cubic Ga₂PtMn (space group Fm3̄m, no. 225), keeping the MnCoGa₂ lattice by rSCAN -> mean magnitude of the group velocity on the Fermi surface 3.156 10⁵ m/s, maximum spin magnetic moment on a single atom 2.540 Bohr magnetons
orthorhombic Al₂NiTi (space group Pmc2₁, no. 26), (100) in-plane biaxial strain of +3%, no out-of-plane cell relaxation by PBE -> calculated energy gap 0.00 eV
trigonal Te, (0001) in-plane biaxial strain of +2%, no out-of-plane cell relaxation by PET-OMat-S (machine-learned potential) -> lowest zone-center optical phonon frequency (negative if imaginary) 71.90 cm^-1
GaAlO3 (space group R32), +3.6% uniaxial strain along [0001] by PBE -> volume per atom 9.6 Å³/atom
beta-MgCl₂ by SevenNet-0+D3(BJ) (machine-learned potential) -> G_Hill 11.71 GPa, Hill Young's modulus EH 29.26 GPa, c11 65.67 GPa, c12 16.53 GPa, c13 4.62 GPa, c33 21.56 GPa
GaAlP2 (space group P3m1), at 1 GPa by PBE -> volumetric strain -1.212 %
TiBiSc2O6 (space group R32) by PW91 -> volume per atom 12.8 Å³/atom
rhombohedral SnCdO₃ (space group R32, no. 155), under uniaxial strain of +2.25% in the [11̄00] direction by PBE -> calculated lowest direct bandgap 0.663 eV [experiment: unstrained SnCdO3 (Pnma): optical gap 3.0 eV (at an unstated temperature)]
tetragonal ordered Cd₀.₂₅Hg₀.₇₅Br₂ (space group P4̄2m, no. 111), +1% isotropic strain within the (001) plane by PBE+D3(BJ) -> a 5.971 Å, c 11.21 Å, crystal density 5.621 g/cm3, mean nearest-neighbour (NN) spacing 2.655 Å, shortest Br–neighbor distance in the first coordination shell 2.635 Å, largest Br–ligand distance in the first coordination shell 2.671 Å
orthorhombic SnCa₂Sb (space group Amm2, no. 38), +1.6% isotropic strain within the (010) plane by LDA -> volume per atom 28.6 Å³/atom
monoclinic ordered WSe₁.₂₅Te₀.₇₅ (space group Pm, no. 6) by PBEsol -> orientationally averaged effective hole mass (harmonic average) 1.070 m₀
monoclinic In₄P₂AsSb (space group Pm, no. 6), ε = +1.5% along [001], all other strain components zero by r2SCAN -> calculated energy gap 0.00 eV
NbWSe4 (space group P-6m2), +3.6% biaxial strain in the (0001) plane by GFN1-xTB (tight binding) -> volume per atom 19.5 Å³/atom
Co2Ni2GeSi3 (space group Pm) by PBE -> volume per atom 12.4 Å³/atom
orthorhombic MoMnAgO₄ (space group Imma, no. 74) by PBE+U -> a 6.362 Å, cell length b 6.694 Å, c 8.964 Å
cubic AgIrO₃ (space group Fd3̄m, no. 227) by MACE-MPA-0 (machine-learned potential) (remark: without LO-TO splitting) -> highest-frequency Γ mode without LO–TO splitting 632 cm^-1
monoclinic V₃Bi₃N₈ (space group Pm, no. 6), under uniaxial strain of -2.4% in the [100] direction by SevenNet-0 (machine-learned potential) -> strain energy Es 0.886 meV atom⁻¹, σ (uniaxial, tension positive) -0.718 GPa
fcc Na by PBEsol (remark: doubtful) -> mean nearest-neighbour (NN) spacing 3.719 Å, a 5.260 Å, shortest interatomic distance involving Na 3.719 Å [experiment: a = 5.339 Å (fcc, 78 K, induced by plastic deformation at -253 C)]
tetragonal SnHfC₂O₈ (space group I4̄m2, no. 119), under 1.5 GPa pressure by PBE0@PBE -> calculated lowest direct bandgap 6.056 eV
monoclinic ordered Hf₀.₅Zr₀.₅Cl₄ (space group P2, no. 3), -0.75% isotropic strain within the (001) plane by HSE06@PBE -> calculated lowest direct bandgap 5.212 eV
CuAu-ordered GaAs₀.₅Sb₀.₅ by PBEsol -> lowest zone-center optical phonon frequency (negative if imaginary) 57.19 cm^-1
Zr2TiPtSi4 (space group Pm) by PBEsol -> formation energy from the elements -0.71 eV atom⁻¹
rhombohedral SnPbS₂ (space group R3̄m, no. 166), keeping the PbSnSe₂ lattice by PBE (remark: without LO-TO splitting) -> highest-frequency Γ mode without LO–TO splitting 194 cm^-1
tetragonal WHfO₅ (space group I4mm, no. 107) by PBE (remark: doubtful) -> orientationally averaged effective hole mass (harmonic average) 1.635 m₀
PdCo2 (space group C2/c) by PBEsol -> volume per atom 11.9 Å³/atom
orthorhombic ordered W₀.₅Mo₀.₅N (space group Imm2, no. 44), -1.6% isotropic strain within the (010) plane by r2SCAN -> a 2.806 Å, cell length b 11.56 Å, c 4.872 Å, crystal density 12.93 g/cm3, mean nearest-neighbour (NN) spacing 2.166 Å, shortest Mo–neighbor distance in the first coordination shell 2.176 Å
rhombohedral WTa₂HfC₄ (space group R3m, no. 160), -2% isotropic strain within the (0001) plane by PBEsol -> average DOS within approximately ±0.4 eV of the Fermi level 0.299 states/eV per atom, strain energy Es 18.60 meV atom⁻¹, mean in-plane stress σ∥ (positive = tensile) -13.64 GPa
tetragonal NbScCa₂O₆ (space group P4/mmm, no. 123) by HSEsol -> calculated energy gap 2.60 eV
rhombohedral ordered Si₀.₅Ge₀.₅ (space group R3̄m, no. 166), (112̄0) in-plane biaxial strain of -1.5%, no out-of-plane cell relaxation by PBEsol (remark: without LO-TO splitting) -> highest-frequency Γ mode without LO–TO splitting 486 cm^-1 [experiment: Si0.5Ge0.5 (diamond-type random alloy, Fd-3m): highest zone-centre phonon 490 cm⁻¹ (film, 300 K, Raman scattering)]
Sr2ZrTiO6 (space group Fm-3m), +2% biaxial strain in the (111) plane by r2SCAN -> me* 0.63 m₀
Ba4V2O9 (space group P63/m) by PBE+U -> volume per atom 16.7 Å³/atom
monoclinic Hf₃Si₃N₈ (space group Pm, no. 6) by GLLB-SC -> me* 0.68 m₀